Benchmark for cubic RbClO4 (F-43m)

Volume
- calculated, rev-vdW-DF2: 18.42 Å³/atom
- calculated, r2SCAN: 18.39 Å³/atom
- experiment: 18.65 Å³/atom (diffraction)